GGA-PBEsol predicts that K7LiO4 in P-43m has a volume of 20 Å³/atom. SevenNet-0 (machine-learned potential) predicts that NpOSe in P4/nmm has a volume of 18 Å³/atom. In experiments on it, the volume is 17.31 Å³/atom (100 K, diffraction). HSE gives Pb2SeO4F2 in C2/c a volume of 16 Å³/atom. PET-OMat-S (machine-learned potential) predicts that Sc2HfZrRh12 in I4/mmm has a volume of 15 Å³/atom. GFN1-xTB (tight binding) gives ε-dititanium nitride a volume of 12 Å³/atom. Experiment gives it a volume of 12.37 Å³/atom (diffraction). GGA-PBEsol gives ZrTiO4 in P2/c a volume of 10 Å³/atom. GGA-PBEsol gives MnFe2CuTe4 in P-42m (remark: not the ground state) a volume of 22 Å³/atom. EAM (force field) gives PtCu in Pm-3m a volume of 12 Å³/atom. r²SCAN predicts that AlBiO4 in Cmmm has a volume of 11 Å³/atom. r²SCAN predicts that Cu4Zn2Sn2SeS3Te4 in Cm has a volume of 24 Å³/atom. HISS gives LaRuIrAs2 in I-4m2 a volume of 19 Å³/atom. GGA-PBEsol gives Ti2VO4 in Fdd2 a volume of 10 Å³/atom.